When Mo2S3Se (Cm, No. 8) is calculated with rev-vdW-DF2 (remark: doubtful), the electron band mass is 0.63 m₀.
When N substituting for O (site 5 of 5) in Ba4Zr2HfTiO12 (I4mm) (8.33% N) is calculated with r2SCAN meta-GGA, the net spin magnetic moment per cell is 0.999 μB.
When CdMg2C3N6 (C2/m, No. 12) is calculated with PET-OMat-S (machine-learned potential), the modulus of rigidity (Hill average) is 32.91 GPa, the E_Hill is 88.04 GPa, the highest phonon frequency at q = 0 for the cell used in the calculation is 2080 1/cm, the enthalpy of mixing ΔH_mix from the R-3m end members MgCN2 and CdCN2 is 2.101 meV atom⁻¹, the Poisson's ratio (Voigt–Reuss–Hill average) is 0.338 and the longitudinal sound speed in the polycrystalline material is 6.434 km/s.
We ran DFT (PBEsol) on the (100) T′-CuLa2O4 surface (I4/mmm, No. 139) (8.0 Å thick layer) and found that its workfunction is 4.50 eV.
When AlScGaInO6 (Cm, No. 8) is calculated with DFT (PBE), the mean atomic volume is 12.2 Å^3/atom.
When a (0001) film of Mn3Sn (about 8 Å thick) is calculated with DFT (PBE), the magnetic moment per atom is 1.61 μB per atom.
We ran DFT (PBE) on Ag3TaS2Te2 (Cmm2) and found that its orientationally averaged effective hole mass (harmonic average) is 0.540 m₀.
When Al2In3As2Sb3 (Imm2, No. 44) is calculated with PET-MAD-S 1.6 (machine-learned potential) (remark: without LO-TO splitting), the top zone-centre optical mode is 333 1/cm.
We ran PBE+D3(BJ) on Sb4Ga2Se6Te3 (Cm) and found that its mean interlayer d-spacing is 9.449 angstrom.
When P(O) (site 3 of 8) in VTiHf2O8 (Pm, No. 6) (1/16 substitution) is calculated with r2SCAN meta-GGA, the net spin magnetic moment per cell is 1 μB and the maximum local spin moment is 0.697 μB.
We ran r2SCAN meta-GGA on the (110) CsCl-type AlRu surface (6.3 Å thick layer) (remark: doubtful: it includes the strain energy of another functional's geometry) and found that its γ_surf is 2.38 J m-2.
We ran r2SCAN meta-GGA on the (100) surface of PdSe2 (Pa-3) (12.6 Å film) and found that its γ_surf is 0.27 J m-2.
When AlCuNb2 (Pmmm, No. 47) (biaxial ε_∥ = +1% on (001) ≡ {100}_tet) is calculated with DFT (PBEsol), the mean density of states in a window of roughly ±0.4 eV centred on E_F is 0.640 states/eV per atom.
When zinc-blende InAs (F-43m) is calculated with optB88-vdW (remark: doubtful: the k-mesh, or the interpolation on it, may be too coarse), the longitudinal sound speed in the polycrystalline material is 3.721 km/s, the polycrystalline shear wave velocity is 1.869 km/s and the Debye temperature from elastic wave velocities is 200.9 K. As measured, it has a longitudinal speed of sound of 4.2 km/s, a transverse speed of sound of 2.35 km/s and a Debye temperature of 249 K (sphalerite, 0 K).
We ran DFT (PBE) on the (110) surface of HfTiN2 (P4/mmm) (6.6 Å film) and found that its workfunction is 2.51 eV.
We ran SevenNet-0+D3(BJ) (machine-learned potential) on beta-quartz GeO2 and found that its mean atomic volume is 16.5 Å^3/atom. As measured, GeO2 (P42/mnm) has a volume of 9.26 Å³/atom (diffraction).
When V(C)[0] in Sc3C2F (P-3m1, No. 164) (24 atoms per supercell) is calculated with DFT (PBEsol) (remark: doubtful), the net spin magnetic moment per cell is 0.308 μB and the maximum local spin moment is 0.029 μB.
When the (001) KO4Cl surface (Pnma, No. 62) (11.2 Å thick layer) is calculated with DFT (PBE), the average nearest-neighbor distance ⟨d_NN⟩ is 1.701 angstrom, the film thickness measured between the outermost atomic centers is 10.39 angstrom and the minimum atomic pair distance r_min is 1.447 angstrom.
When a sheet of orthorhombic GeS (Pnma) (2 layers) is calculated with rev-vdW-DF2, the ionisation energy is 5.11 eV. Measurements on GeS (orthorhombic layered, Pnma) find an ionisation energy of 5.74 eV (XPS).
We ran MACE-MPA-0 (machine-learned potential) on SnRhLa (P-62m, No. 189) and found that its formation energy is -0.92 eV/atom.
We ran optB88-vdW on a nanosheet of Sb2S3 (R-3m, No. 166) (thickness 1 layer) (remark: doubtful: it includes the strain energy of another functional's geometry) and found that its formation energy is -0.30 eV/atom.
We ran DFT (PBEsol) on a neutral Si interstitial in beta-Si3N4 (P63/m) (28-atom cell) and found that its maximum host-atom displacement Δr_max is 0.271 angstrom.
When In7P2As5 (R3m) is calculated with GFN1-xTB (tight binding), the K_0 is 57 GPa.
We ran PBEsol+D3(BJ) on a sheet of InTe (R3m) (2 layers) and found that its theoretical smallest direct gap is 1.218 eV. As measured, InTe (P63/mmc) has a band gap of 1.8 eV (film, 2 layers, scanning tunnelling spectroscopy).